First-principles data

Q: What does PBE give for a substitutional gallium impurity at the tin site (Ga_Sn) (site 2 of 2) in Ag5InSn2 (Pmm2) (25% Ga)?
A: The cell parameter a is 4.801 Å, the b-axis lattice constant is 6.394 Å, the c-axis lattice parameter is 5.266 Å, the mean dopant-site bond length (CN = 12) is 2.982 Å and the atomic volume change ΔΩ/Ω0 is -2.236 %.

Task: estimate the PBEsol result for a substitutional aluminum impurity at the gallium site (Al_Ga) in InGaO3 (R3c) (1 in 8).
Answer: cell parameter a 5.253 Å, c-axis lattice parameter 13.76 Å, mean dopant-site bond length (CN = 6) 1.959 Å and atomic volume change ΔΩ/Ω0 -0.872 %

Q: What does PBE give for Hg12S11I (C2)?
A: The cell parameter a is 15.95 Å, the b-axis lattice constant is 8.749 Å and the c-axis lattice parameter is 9.949 Å.

Task: estimate the PBE result for La2FeAlO6 (R-3) (remark: not the ground state).
Answer: cell parameter a 5.537 Å and c-axis lattice parameter 13.37 Å

Task: estimate the PBE result for scheelite-type BaWO4 (I41/a).
Answer: cell parameter a 5.700 Å, c-axis lattice parameter 12.90 Å, mass density 6.104 g/cc, mean nearest-neighbour (NN) spacing 1.966 Å and minimum atomic pair distance r_min 1.803 Å
Experiment gives it a = 5.614, c = 12.715 Å (tetragonal) and a density of 6.4 g/cm³ (tetragonal).

Task: estimate the r2SCAN result for a substitutional phosphorus impurity at the germanium site (P_Ge) (site 1 of 3) in ordered Sn0.5Ge0.5 (P3m1) (1 in 12).
Answer: cell parameter a 4.349 Å, c-axis lattice parameter 10.65 Å, mean dopant-site bond length (CN = 4) 2.645 Å and atomic volume change ΔΩ/Ω0 0.199 %

Task: estimate the PBE+D3(BJ) result for SnSSe (P63mc) (under +1.6% of biaxial strain in the (0001) plane (on the ordered crystal's own axes)).
Answer: cell parameter a 3.814 Å and c-axis lattice parameter 11.60 Å

Task: estimate the PBEsol result for a substitutional iodine impurity at the selenium site (I_Se) in orthorhombic FeSe2 (1 in 16).
Answer: cell parameter a 4.787 Å, b-axis lattice constant 5.730 Å, c-axis lattice parameter 3.569 Å, mean dopant-site bond length (CN = 4) 2.520 Å and atomic volume change ΔΩ/Ω0 2.846 %

Q: What does PBEsol give for Al substituting for Si in GeSiO4 (C2221) (1 in 4)?
A: The cell parameter a is 7.197 Å, the b-axis lattice constant is 7.189 Å, the c-axis lattice parameter is 7.033 Å, the mean dopant-site bond length (CN = 4) is 1.747 Å and the atomic volume change ΔΩ/Ω0 is 3.956 %.

Q: What does r2SCAN give for Ga substituting for Al in MgAlB4 (Immm) (1 in 4)?
A: The cell parameter a is 3.048 Å, the b-axis lattice constant is 5.256 Å, the c-axis lattice parameter is 6.710 Å, the mean dopant-site bond length (CN = 12) is 2.450 Å and the atomic volume change ΔΩ/Ω0 is 1.202 %.

Q: What does PBE+D3(BJ) give for CrO3 (Ama2)?
A: The cell parameter a is 5.749 Å, the b-axis lattice constant is 8.478 Å, the c-axis lattice parameter is 4.782 Å, the mass density is 2.849 g/cc, the mean nearest-neighbour (NN) spacing is 1.626 Å and the avg. distance from Cr to its 4 NNs is 1.670 Å.
In the lab, it shows a = 5.743, b = 8.557, c = 4.789 Å (diffraction, on the paper's own axes) and a density of 2.81 g/cm³ (orthorhombic).

Task: estimate the LDA result for a substitutional arsenic impurity at the germanium site (As_Ge) (next to 1 Si and 3 Sn) in ordered Si0.5Ge0.25Sn0.25 (P3m1) (1 in 8).
Answer: cell parameter a 4.039 Å, c-axis lattice parameter 13.29 Å, mean dopant-site bond length (CN = 4) 2.557 Å and atomic volume change ΔΩ/Ω0 0.097 %

Task: estimate the PBEsol result for TiTaCo2Si2 (Pmn21).
Answer: cell parameter a 3.637 Å, b-axis lattice constant 6.107 Å, c-axis lattice parameter 6.891 Å, mass density 8.740 g/cc, mean nearest-neighbour (NN) spacing 2.367 Å and minimum atomic pair distance r_min 2.254 Å

Task: estimate the LDA result for zinc-blende CdTe (F-43m).
Answer: cell parameter a 6.423 Å, mass density 6.017 g/cc, mean nearest-neighbour (NN) spacing 2.781 Å and minimum atomic pair distance r_min 2.781 Å
Measurements on it find a = 6.482 Å (zinc blende) and a density of 5.87 g/cm³ (zincblende).

Q: What does PBE give for a substitutional titanium impurity at the hafnium site (Ti_Hf) in HfNbC2 (Pmmm) (under +0.8% of biaxial strain in the (100) plane ({110} on the underlying cubic axes), 1 in 8)?
A: The cell parameter a is 3.194 Å, the b-axis lattice constant is 3.253 Å, the c-axis lattice parameter is 4.589 Å, the mean dopant-site bond length (CN = 6) is 2.248 Å and the atomic volume change ΔΩ/Ω0 is -0.569 %.

Q: What does r2SCAN give for ordered Ta0.5Nb0.5N (Pmm2)?
A: The cell parameter a is 2.883 Å, the b-axis lattice constant is 2.947 Å, the c-axis lattice parameter is 10.21 Å, the mass density is 11.56 g/cc, the mean nearest-neighbour (NN) spacing is 2.223 Å and the minimum atomic pair distance r_min is 2.210 Å.

Q: What does PBE give for a substitutional phosphorus impurity at the selenium site (P_Se) in GeSe2 (I-42d) (1 in 16)?
A: The cell parameter a is 5.975 Å, the c-axis lattice parameter is 9.723 Å, the mean dopant-site bond length (CN = 2) is 2.353 Å and the atomic volume change ΔΩ/Ω0 is -1.818 %.

Q: What does r2SCAN give for a substitutional cadmium impurity at the gallium site (Cd_Ga) (site 2 of 2) in In2Ga2AlSb5 (C2) (1 in 6)?
A: The cell parameter a is 6.329 Å, the b-axis lattice constant is 31.79 Å, the c-axis lattice parameter is 4.467 Å, the mean dopant-site bond length (CN = 4) is 2.796 Å and the atomic volume change ΔΩ/Ω0 is 0.987 %.

Task: estimate the PBE result for ZrAlN2 (P-3m1).
Answer: cell parameter a 3.018 Å and c-axis lattice parameter 5.388 Å

Task: estimate the r2SCAN result for a substitutional mercury impurity at the aluminum site (Hg_Al) (next to 3 Ni) in NiCuAl4 (P3m1) (1 in 16).
Answer: cell parameter a 2.779 Å, c-axis lattice parameter 12.64 Å, mean dopant-site bond length (CN = 3) 2.702 Å and atomic volume change ΔΩ/Ω0 2.099 %

Task: estimate the PBEsol result for a substitutional copper impurity at the cobalt site (Cu_Co) in delafossite PtCoO2 (14.3% Cu).
Answer: cell parameter a 2.816 Å, c-axis lattice parameter 17.80 Å, mean dopant-site bond length (CN = 6) 1.966 Å and atomic volume change ΔΩ/Ω0 1.040 %

Q: What does PBE+D3(BJ) give for Hf2TiS3Se3 (P3m1)?
A: The cell parameter a is 3.600 Å and the c-axis lattice parameter is 17.48 Å.

Q: What does PBEsol give for a substitutional sulfur impurity at the tellurium site (S_Te) in Hg3Te2Br2 (I213) (1 in 8)?
A: The cell parameter a is 9.578 Å, the mean dopant-site bond length (CN = 3) is 2.435 Å and the atomic volume change ΔΩ/Ω0 is -1.246 %.

Task: estimate the r2SCAN result for HfTa4C5 (R-3m).
Answer: cell parameter a 3.180 Å and c-axis lattice parameter 38.87 Å